We ran GFN1-xTB (tight binding) on Si3CGe2 (P3m1) ((0001) biaxial strain, ε = +1.5%) and found that its density of electronic states g(E) within roughly 0.2 eV on either side of the Fermi level is 0.050 states/eV per atom, its E(ε) − E(0) is 3.935 meV/atom and its average of the two in-plane principal stresses (tension taken as positive) is 2.362 GPa.

We ran DFT (PBEsol) on B2 WMo (Pm-3m) and found that its heat of formation is -0.01 eV atom⁻¹.

When marcasite-type RuAs2 (Pnnm) (+1.5% uniaxial strain along [010], other dimensions held) is calculated with DFT (PBE), the lowest zone-center optical phonon frequency (negative if imaginary) is 124.0 1/cm.

We ran AM05 on SnSiGe2 (R-3m) ((0001) biaxial strain, ε = +0.75%) and found that its density of electronic states g(E) within roughly 0.2 eV on either side of the Fermi level is 0.186 states/eV per atom.

When NbWMo2 (P2/m) is calculated with DFT (PBE), the shortest Nb nearest-neighbour distance is 2.771 Å and the d_max from Nb to its first coordination shell is 2.784 Å.

We ran PBE0@PBE on a 2D slab of ZrSe2 and found that its VBM depth below vacuum is 6.28 eV.

We ran DFT-LDA on Li2InSn (Fm-3m) (at 2 GPa) and found that its volume per atom is 17.6 Å³ per atom.

When Ru2Ni2CuAl5 (P2/m) (-2.4% strain applied along the [001] axis) is calculated with DFT (PBEsol), the volume per atom is 12.5 Å³ per atom.

We ran PBE+D2 on ScAlN2 (P4/mmm) (+1.6% biaxial strain in the (100) plane, other dimensions held) and found that its calculated Eg (direct) is 0.729 eV.

We ran DFT-LDA on high tridymite (SiO2) (-2% strain applied along the [1-100] axis) and found that its calculated bandgap is 6.60 eV. As measured, unstrained SiO2 (phase not stated) has a band gap of 9.1 eV (298 K).

We ran PET-MAD-S 1.6 (machine-learned potential) on HfZr3N4 (C2/m) (-1% strain applied along the [100] axis) and found that its volume per atom is 12.0 Å³ per atom.

When WS2 (Pnma) is calculated with r2SCAN meta-GGA, the density of electronic states g(E) within roughly 0.4 eV on either side of the Fermi level is 0.515 states/eV per atom.

We ran r2SCAN meta-GGA on PbPt2O3 (Cmmm) and found that its density of electronic states g(E) within roughly 0.2 eV on either side of the Fermi level is 0.362 states/eV per atom.

When Si3As4 (P31c) (-1.2% biaxial strain in the (0001) plane) is calculated with PET-MAD-S 1.6+D3(BJ) (machine-learned potential) (remark: without LO-TO splitting), the highest optical phonon frequency at Γ is 442 1/cm.

We ran DFT (PBE) on PbSc2B2O7 (R32) (remark: doubtful) and found that its me* is 1.95 m_0.

We ran DFT (PBE) on Sr2PbSn3O9 (P4/mmm) (pressurized to 4 GPa) and found that its me* is 0.22 m_0.

When NiCu2 (I4/mmm) is calculated with revPBE, the volume per atom is 11.9 Å³ per atom.

When Ga2PAs (Cm) is calculated with HSE06@PBE, the calculated bandgap is 1.59 eV. Experimentally, Ga2PAs (alloy, F-43m) has a band gap of 2.0 eV (300 K).

When Na2NiO2 (P-3m1) is calculated with r2SCAN meta-GGA, the calculated bandgap is 0.00 eV.

We ran DFT (PBEsol) on CoCu4O5 (P3m1) and found that its mass density is 5.936 g/cm^3, its average nearest-neighbor distance is 1.891 Å, its unit-cell parameter a is 3.086 Å, its unit-cell parameter c is 26.68 Å and its avg. NN distance at the Cu site (4 neighbors) is 1.938 Å.

We ran r2SCAN meta-GGA on rock-salt ScN (Fm-3m) and found that its longitudinal sound velocity vl (polycrystalline) is 10.12 km/s, its aggregate shear-wave velocity VS is 6.272 km/s and its ΘD (elastic) is 913.4 K. In the lab, it shows a Debye temperature of 721 K.

We ran DFT-LDA on Si2CGe (I-42d) (remark: without LO-TO splitting) and found that its highest optical phonon frequency at Γ is 713 1/cm.

We ran PET-OMat-S (machine-learned potential) on SnSi5Ge6 (P3m1) ((0001) plane strained biaxially by +3%, remaining dimensions unchanged) and found that its E(ε) − E(0) is 19.74 meV/atom and its average of the two in-plane principal stresses (tension taken as positive) is 4.267 GPa.

When Hf2N2S (P6_3/mmc) is calculated with PET-MAD-S 1.6 (machine-learned potential), the heat of formation is -2.03 eV atom⁻¹.

When NbP (I4_1md) ((100) biaxial strain, ε = -2.4%) is calculated with DFT-LDA, the E(ε) − E(0) is 18.96 meV/atom and the average of the two in-plane principal stresses (tension taken as positive) is -8.415 GPa.

We ran DFT-LDA on a 2D slab of Ge2SeTe (in-plane uniaxial ε = +2%, ⊥ shortest lattice translation) and found that its me* is 0.59 m_0.

We ran GFN1-xTB (tight binding) on AlB5N6 (R32) (-0.8% uniaxial strain along [11-20]) (remark: doubtful: it relaxed to a cell whose proportions differ from the given one's by over 8%) and found that its reciprocal of the direction-averaged inverse hole effective mass is 2.912 m_0, its E(ε) − E(0) is -10.46 meV/atom and its axial stress under uniaxial loading (tensile positive) is 3.904 GPa.

When Ga4Sb3P (P-43m) is calculated with DFT (PBE) (remark: doubtful), the density of electronic states g(E) within roughly 0.2 eV on either side of the Fermi level is 0.021 states/eV per atom.

When IrCoNi2Si4 (Pm) ((001) biaxial strain, ε = -2.4%) is calculated with DFT (PBE), the density of electronic states g(E) within roughly 0.2 eV on either side of the Fermi level is 0.353 states/eV per atom, the E(ε) − E(0) is 14.70 meV/atom and the average of the two in-plane principal stresses (tension taken as positive) is -7.913 GPa.

When zinc-blende CdTe (F-43m) (-2.4% biaxial strain in the (001) plane) is calculated with B3LYP, the calculated Eg (direct) is 1.525 eV. Experiment gives unstrained CdTe (F-43m) a band gap of 1.44 eV (298 K).

When Cd5S2Se2Te (I-4m2) (-4.5% uniaxial deformation along [001], cell otherwise fixed) is calculated with r2SCANh, the calculated bandgap is 1.70 eV.

When SnSi3O8 (C2/m) (+1% strain applied along the [010] axis) is calculated with rigid-ion Morse (force field), the volume per atom is 9.2 Å³ per atom.